CaScAg2Pb2 (P-3m1), same cell size and shape as CaScCu2Pb2 by HSE06 (remark: without LO-TO splitting) -> ω_max(Γ) 218 cm-1
Cs2KOCl (P4/mmm) by vdW-DF3-opt1 -> softest optical mode frequency at q = 0 (negative if unstable) -53.77 cm-1
SnPt2S6 (C2/m) by r2SCAN+D3(BJ) (remark: without LO-TO splitting) -> ω_max(Γ) 357 cm-1
Pt2Si (Immm) by HSE06 -> E_form -0.59 eV/atom; vs measured: Pt2Si (I4/mmm): formation enthalpy -190 kJ/mol (298.15 K, calorimetry)
ordered PbGe1.5Si1.5 (Pm) by AM05 -> cell volume per atom 25.7 Å³ per atom
CaSc2Pd3 (P4/mmm), same cell size and shape as CaSc2Ni3 by PBEsol -> softest optical mode frequency at q = 0 (negative if unstable) 83.24 cm-1
Sb2SSeTe (P21/m), +3% biaxial strain in the (010) plane by r2SCAN+rVV10 -> calculated smallest direct gap 0.647 eV
WTiSi3C5 (P3m1), uniaxial strain ε = -2.4% along [11-20] by r2SCAN (remark: doubtful: the cells may differ in a second way, such as a distortion that only some of them made, so their differences needn't come from the stated change) -> density of states within about 0.2 eV of the Fermi energy 0.220 states/eV per atom, elastic strain energy 3.927 meV per atom, uniaxial normal stress (compression negative) -7.404 GPa